HISS run on Sn2GeS2Se4 (C2/m, no. 12), freestanding sheet, 1-layer finished: electron affinity = 5.3 eV
r²SCAN run on CdSnAsSb(11-20) slab (R3m, no. 160), slab thickness = 4.4 Å finished: electron affinity = 4.2 eV
HSE run on Rb2NiBr5 (I4mm), (100) surface, 7.4 Å film finished: electron affinity = 5.8 eV
TASK run on KAgC2 (P4/mmm), (110) surface, 9.0 Å film finished: electron affinity = 1.5 eV
rVV10 run on thallium oxychloride (Pmmn, no. 59), freestanding sheet, 3 layers thick finished: electron affinity = 7.1 eV
DFT-LDA run on SnWMoS6 (Cm, no. 8), freestanding sheet, 2 layers thick finished: electron affinity = 5.3 eV
HSE run on ordered Ga0.2Al0.8N(100) slab (I-4, no. 82), slab thickness = 10.4 Å finished: electron affinity = 4.6 eV
r²SCAN run on Cs2Hg3Ge2S8(001) slab (P-1, no. 2), slab thickness = 8.5 Å finished: electron affinity = 3.6 eV
rVV10 run on MoTe2 (P-6m2), sheet, 2 layers finished: electron affinity = 4.0 eV; vs observed: MoTe2 (P63/mmc): electron affinity = 4.14 eV (film, 5.6 nm, UPS valence edge combined with the Tauc gap)
HSE run on In5Cl3I2 (C2/m), (010) surface, 9.5 Å film finished: electron affinity = 2.7 eV
r²SCAN run on ScBiO3(100) slab (Pnma, no. 62), slab thickness = 8.8 Å finished: electron affinity = 3.2 eV
WC run on double perovskite Sr2ScSbO6(010) slab (P2_1/c, no. 14), slab thickness = 5.7 Å finished: electron affinity = 1.9 eV
rVV10 run on ordered W0.5Mo0.5S2 (Cmm2, no. 35), freestanding sheet, 2 layers thick finished: electron affinity = 4.4 eV
HISS run on SrMnZrN3, thin (110)-oriented layer, slab thickness of about 9 Å, indexed in the ordered cell, Sr atoms nearest the surface replaced with Ba (remark: doubtful) finished: electron affinity = 1.7 eV
r²SCAN run on CuZnAs(11-20) slab (P6_3mc, no. 186), slab thickness = 4.1 Å finished: electron affinity = 5.6 eV
DFT-LDA run on manganese bromide (P6_3mc, no. 186), freestanding sheet, 2 layers thick finished: electron affinity = 4.9 eV
BEEF-vdW run on LiSrAs (Pnma), (010) surface, 4.5 Å film finished: electron affinity = 2.8 eV
r²SCAN+rVV10 run on ordered Sr0.5Ca1.5Ge(110) slab (Pmc2_1, no. 26), slab thickness = 8.5 Å finished: electron affinity = 2.3 eV
HISS run on Li2PdI6, magnesium substituting for lithium in a sheet, 1 in every 8 substituted finished: electron affinity = 5.7 eV
GGA-PBEsol run on Ba2AuP, thin (110)-oriented layer, slab thickness of about 8 Å, indexed in the ordered cell, P atoms nearest the surface replaced with Sb finished: electron affinity = 3.0 eV
HSE12s run on KCdBiCl6(11-20) slab (P312, no. 149), slab thickness = 13.8 Å finished: electron affinity = 3.4 eV
GGA-PBEsol run on Cd2Zn2Se3Te(11-20) slab (R3m, no. 160), slab thickness = 4.2 Å finished: electron affinity = 3.6 eV
HSEsol run on Pb3Sn2Se2Te3(11-20) slab (R3m, no. 160), slab thickness = 8.8 Å finished: electron affinity = 3.6 eV
r²SCAN run on Tl2HSBr (P21/m), (100) surface, 18.0 Å film finished: electron affinity = 2.9 eV
r²SCAN run on 3R-Lu2CCl2, freestanding sheet, 1-layer finished: electron affinity = 4.6 eV
DFT-LDA run on Ag2PbBr4(110) slab (C2/m, no. 12), slab thickness = 12.7 Å finished: electron affinity = 4.2 eV
HLE17 run on Rb2NaIrBr6(10-10) slab (P-3m1, no. 164), slab thickness = 6.4 Å finished: electron affinity = 4.3 eV
vdW-DF3-opt2 run on Sr2N2Cl(010) slab (C2/c, no. 15), slab thickness = 8.1 Å finished: electron affinity = 2.1 eV
HSEsol run on dibarium trisilicate(001) slab (P2_1/c, no. 14), slab thickness = 13.9 Å finished: electron affinity = 1.9 eV
HISS run on LaAt3, Br substituting for At (2-fold site) in a sheet, 1 in 24 finished: electron affinity = 3.4 eV
DFT-LDA run on In2Ga2AsSb3(11-20) slab (P3m1, no. 156), slab thickness = 11.0 Å finished: electron affinity = 4.3 eV
r²SCAN run on RbCaCO3F (P-6m2), (11-20) surface, 12.8 Å film finished: electron affinity = 1.2 eV